{"formula": "4H-silver", "sg": "P6₃/mmc", "case": "(0001) in-plane biaxial strain of +1.2%", "xc": "DFT (LDA)", "computed band gap [eV]": 0.00, "experiment": "unstrained Ag (Fm-3m): band gap = 0 eV (a metal, no gap)"}
{"formula": "tetragonal FeRuY₂Si₂", "sg": "P-4m2", "xc": "DFT-PBEsol", "volume [Å³/atom]": 18.0}
{"formula": "CdBiSbTe4", "case": "sheet", "xc": "DFT-PBE", "electron affinity [eV]": 4.33}
{"formula": "tetragonal VMoO₅ (vanadyl molybdate)", "sg": "P4/n", "case": "+2.4% biaxial strain in (001), no Poisson relaxation", "xc": "DFT-r2SCAN", "net magnetic moment [μB/atom]": 0.14}
{"formula": "BiAlO3", "sg": "R3m", "case": "+1.5% uniaxial strain along [11-20], other dimensions held", "xc": "GLLB-SC", "computed band gap [eV]": 4.97}
{"formula": "tetragonal Zn₂HgMgTe₄", "sg": "P-4m2", "case": "uniaxial [100] strain of -1.5%", "xc": "DFT-r2SCAN", "volume [Å³/atom]": 31.3}
{"formula": "monoclinic YCeLi₂Se₄", "sg": "C2/m", "xc": "DFT-PBEsol", "mean distance from the Li site to its 6 nearest neighbours [Å]": 2.815}
{"formula": "monoclinic V₂O₅ (vanadium pentoxide)", "sg": "Cm", "case": "constrained to the Ta₂O₅ lattice", "xc": "DFT-r2SCAN", "mean distance to the nearest neighbour [Å]": 1.725, "mean distance from the V site to its first shell of neighbours [Å]": 2.024}
{"formula": "orthorhombic WTa₂Ge₆", "sg": "C222", "xc": "MACE-MPA-0 (machine-learned potential)", "volume [Å³/atom]": 15.9}
{"formula": "Re3B", "sg": "Cmcm", "case": "+3% uniaxial strain along [010], other dimensions held", "xc": "DFT-PBE", "mean distance to the nearest neighbour [Å]": 2.263, "shortest distance from Re to its first shell of neighbours [Å]": 2.249, "longest distance from Re to its first shell of neighbours [Å]": 2.277}
{"formula": "tetragonal MoWO₆", "sg": "P4mm", "case": "(001) in-plane biaxial strain of +2%", "xc": "PET-OMAD-S (machine-learned potential)", "volume [Å³/atom]": 14.3}
{"formula": "orthorhombic Ni₂Co₃Si₁₀", "sg": "Immm", "case": "(100) in-plane biaxial strain of -2%", "xc": "DFT-PBE", "lattice constant a [Å]": 3.852, "lattice constant b [Å]": 5.273, "lattice constant c [Å]": 18.66, "density [g/cm³]": 5.040, "mean distance to the nearest neighbour [Å]": 2.275, "shortest distance from Si to its first shell of neighbours [Å]": 2.255}